DFT results

Compound	Space group	Case	Functional	Result	measured
ordered Sc<sub>0.6</sub>In<sub>0.4</sub>N	#139	-	PBE	a 3.244 Å; lattice parameter c 23.03 Å; mass per unit volume 5.953 g/cc; mean nearest-neighbor separation 2.249 Å; distance from nitrogen to the closest atom in its first coordination shell 2.200 Å; distance from N to its farthest first-shell neighbor 2.387 Å	-
RbAg<sub>7</sub>Fe<sub>2</sub>O<sub>6</sub>	#12	-	PBE+U	a 10.68 Å; cell length b 4.368 Å; lattice parameter c 11.46 Å; cell angle beta (conventional cell) 96.60 degrees	-
Hf<sub>3</sub>ZrSe<sub>5</sub>Te<sub>3</sub>	#6	-1.5% equibiaxial strain in (001)	PBE+D3(BJ)	a 6.428 Å; cell length b 3.733 Å; lattice parameter c 12.72 Å; mass per unit volume 7.638 g/cc; mean nearest-neighbor separation 2.705 Å; distance from hafnium to the closest atom in its first coordination shell 2.640 Å	-
tetragonal PTO	-	-1.6% [001] uniaxial strain	PBE	a 3.853 Å; lattice parameter c 4.684 Å; mass per unit volume 7.235 g/cc; mean nearest-neighbor separation 1.994 Å; distance from titanium to the closest atom in its first coordination shell 1.748 Å; distance from Ti to its farthest first-shell neighbor 1.748 Å	unstrained PbTiO3 (macedonite, tetragonal perovskite, P4mm): density 7.82 g/cm³; unstrained PbTiO3 (tetragonal perovskite, P4mm): a = 3.896, c = 4.144 Å (298 K)
monoclinic sodium hydroxide	#11	-	PBEsol	a 3.416 Å; cell length b 3.380 Å; lattice parameter c 5.688 Å; mass per unit volume 2.114 g/cc; mean nearest-neighbor separation 1.427 Å; cell angle beta (conventional cell) 106.9 degrees	NaOH (Cmcm): density 2.03 g/cm³
Ru2NiAl	Fm-3m	at 4 GPa	PBEsol	a 5.831 Å; mass per unit volume 9.642 g/cc; mean nearest-neighbor separation 2.525 Å; distance from nickel to the closest atom in its first coordination shell 2.525 Å; distance from Ni to its farthest first-shell neighbor 2.525 Å; relative change in volume ΔV/V<sub>0</sub> -1.553 %	-
ordered Ge<sub>0.5</sub>Si<sub>0.5</sub>O<sub>2</sub>	#65	-	PBEsol	a 6.084 Å; cell length b 6.140 Å; lattice parameter c 2.795 Å; mass per unit volume 5.239 g/cc; mean nearest-neighbor separation 1.815 Å; distance from oxygen to the closest atom in its first coordination shell 1.805 Å	-
θ-tantalum mononitride	#187	+2.4% [0001] uniaxial strain	PBE	a 2.939 Å; lattice parameter c 2.967 Å; mass per unit volume 14.59 g/cc; mean nearest-neighbor separation 2.254 Å; distance from tantalum to the closest atom in its first coordination shell 2.254 Å; distance from Ta to its farthest first-shell neighbor 2.254 Å	unstrained TaN (P-6m2): a = 2.94, c = 2.89 Å (single crystal, single-crystal XRD); unstrained TaN (hexagonal, P-62m): density 14.1 g/cm³ (directly measured, not X-ray density)
InAlPAs	#156	-	r2SCAN	a 4.082 Å; lattice parameter c 20.19 Å; mass per unit volume 4.236 g/cc; mean nearest-neighbor separation 2.468 Å	-
CdSnS2	R3m	+0.75% uniaxial strain along [1-100]	PBE+D3(BJ)	a 4.083 Å; lattice parameter c 22.50 Å; mass per unit volume 4.552 g/cc; mean nearest-neighbor separation 2.546 Å; distance from cadmium to the closest atom in its first coordination shell 2.452 Å; distance from Cd to its farthest first-shell neighbor 2.453 Å	-
TiCoAl	#156	-	PBE	a 2.857 Å; lattice parameter c 6.095 Å; mass per unit volume 5.157 g/cc; mean nearest-neighbor separation 2.475 Å	-
orthorhombic perovskite BTO	-	-1.6% equibiaxial strain in (001)	PBEsol	a 3.891 Å; cell length b 5.564 Å; lattice parameter c 5.723 Å; mass per unit volume 6.250 g/cc; mean nearest-neighbor separation 2.066 Å; distance from barium to the closest atom in its first coordination shell 2.752 Å	BaTiO3 (Amm2): a = 3.99, b = 5.669, c = 5.682 Å (diffraction, on the paper's own axes); unstrained BaTiO3 (P4mm): density 6.1 g/cm³
Sc<sub>2</sub>In<sub>2</sub>As<sub>3</sub>N	#139	-	PBEsol	a 5.218 Å; lattice parameter c 11.42 Å; mass per unit volume 5.965 g/cc; mean nearest-neighbor separation 2.465 Å	-
Cs2AgSbCl6	P4/mmm	at 6 GPa	PBE	a 5.136 Å; lattice parameter c 10.34 Å; mass per unit volume 4.311 g/cc; mean nearest-neighbor separation 2.736 Å; mean Cl-site bond distance (CN = 2) 2.574 Å	-
Ga<sub>6</sub>AlP<sub>7</sub>	#160	+3% [11-20] uniaxial strain	PBE	a 3.897 Å; lattice parameter c 66.42 Å; mass per unit volume 3.706 g/cc; mean nearest-neighbor separation 2.384 Å; distance from aluminum to the closest atom in its first coordination shell 2.381 Å; distance from Al to its farthest first-shell neighbor 2.405 Å	-
Cs<sub>4</sub>SnPI<sub>3</sub>	#187	-	PBE	a 11.10 Å; lattice parameter c 4.943 Å; mass per unit volume 3.341 g/cc; mean nearest-neighbor separation 3.494 Å	-